Au₈TaZr (Cmmm, #65) by r2SCAN → cell volume per atom 17.9 Å3/atom
Ga₃Co (P4₂/mnm, #136) by PET-OMat-S (machine-learned potential) → ΔE_f -0.26 eV atom⁻¹ [experiment: formation enthalpy -118 kJ/mol, or -0.305 eV per atom (give or take 0.023, by high-temperature direct synthesis calorimetry)]
C10H2F4O2S (P-1) by r2SCAN+D3(BJ) (remark: doubtful) → hole effective mass m_h* harmonically averaged over directions 5.818 m₀
Pt₂Pd₂Rh (C2/m, #12), lattice parameters set to RhNi₂Pt₂ values by PBEsol+SOC → D(E) averaged from about 0.2 eV below to about 0.2 eV above E_F 1.521 states/eV per atom
Ta₂VScO₈ (P2, #3), -3% isotropic strain within the (001) plane by PBEsol+DMFT → largest local d moment surviving at long times in the paramagnet 1.940 Bohr magnetons, maximum equal-time d-shell moment 2.142 Bohr magnetons
Cu4SnPbS4Se2 (Cm) by PET-MAD-S 1.6 (machine-learned potential) → softest optical mode frequency at q = 0 (negative if unstable) 43.67 cm-1
Mn₄TaTi₃ (C2/m, #12) by PET-OMat-S (machine-learned potential) → B_0 179 GPa
V₃Ti₃C₄ (P3m1, #156) by PBEsol → cell volume per atom 11.1 Å3/atom
NaSbTe₂ (P1, #1), P1 ordering, 58% unlike pairs by PET-OMat-S (machine-learned potential) → cell volume per atom 33.5 Å3/atom
C32H16O6 (P21/c), at 3 GPa by HSE06+D3(BJ) (remark: doubtful: the cell isn't fully relaxed) → computed band-gap energy 1.48 eV
C₂H₆Zn (P2₁/c, #14) by GW (G0W0@HSE06) → computed band-gap energy 7.05 eV
TiV2Cr (Immm) by HSE06 → softest optical mode frequency at q = 0 (negative if unstable) 184.5 cm-1
NbSrNO₂ (P4mm, #99) by r2SCAN → Hill-averaged shear modulus G_H 54.22 GPa, VRH-averaged elastic modulus E 136.3 GPa, energy relative to the Ima2 phase 23.61 meV/atom, ν_H 0.257, longitudinal sound velocity v_l (polycrystalline) 5.555 km/s
NaAl2TaO6 (R-3) by r2SCAN → computed lowest direct band-gap energy E_dir 5.059 eV
selenium dioxide (SeO₂) (Pmc2₁, #26), +1.5% isotropic strain within the (100) plane by HSE06+D3 → strong-absorption onset (α = 10 μm⁻¹) 5.689 eV, reflectance at 589 nm 9.526 %, 589 nm refractive index 1.893, extinction coefficient at 589 nm 0.000, 193 nm refractive index 2.357, extinction coefficient at 193 nm 0.882 [experiment: unstrained SeO2 (P42/mbc): refractive index 1.76 (at 589 nm)]
IrNi3Pt6Al2 (P3m1) by r2SCAN → ΔE_f -0.23 eV atom⁻¹
Bi₂Ga₂Au₅Ni (P3m1, #156) by PET-OMat-S (machine-learned potential) (remark: doubtful: it relaxed to a cell whose proportions differ from the given one's by over 8%) → B_0 59 GPa
ZrHf₂Se₄Te₂ (P-3m1, #164), +0.5% isotropic strain within the (0001) plane by SCAN+rVV10 → D(E) averaged from about 0.2 eV below to about 0.2 eV above E_F 0.132 states/eV per atom, strain-induced change in total energy 0.366 meV/atom, direction-averaged in-plane stress σ_ip (positive for tension) 0.505 GPa
Al₃GaP₃As (R3m, #160) by TPSS → ΔE_f -0.55 eV atom⁻¹
sodium carbide (NaC) (Fm-3m, #225) by PBEsol → D(E) averaged from about 0.2 eV below to about 0.2 eV above E_F 1.077 states/eV per atom, Fermi velocity averaged over the Fermi surface 3.528 10⁵ m/s, energy relative to the I41/acd phase 2341 meV/atom
Fe₂VCSn (P4/mmm, #123) by PBEsol (remark: not the ground state) → ΔE_f -0.13 eV atom⁻¹
VTiZr₂S₈ (P-3m1, #164) by rev-vdW-DF2 → computed band-gap energy 0.00 eV
Sc₂GeTe₄ (Fd-3m, #227) by PBEsol → computed lowest direct band-gap energy E_dir 0.516 eV
double perovskite strontium ferromolybdate (I4/mmm, #139) by BEEF-vdW → D(E) averaged from about 0.4 eV below to about 0.4 eV above E_F 0.207 states/eV per atom, spin polarisation of the electronic states near the Fermi level -90.21 %, maximum atom-resolved spin moment 3.743 Bohr magnetons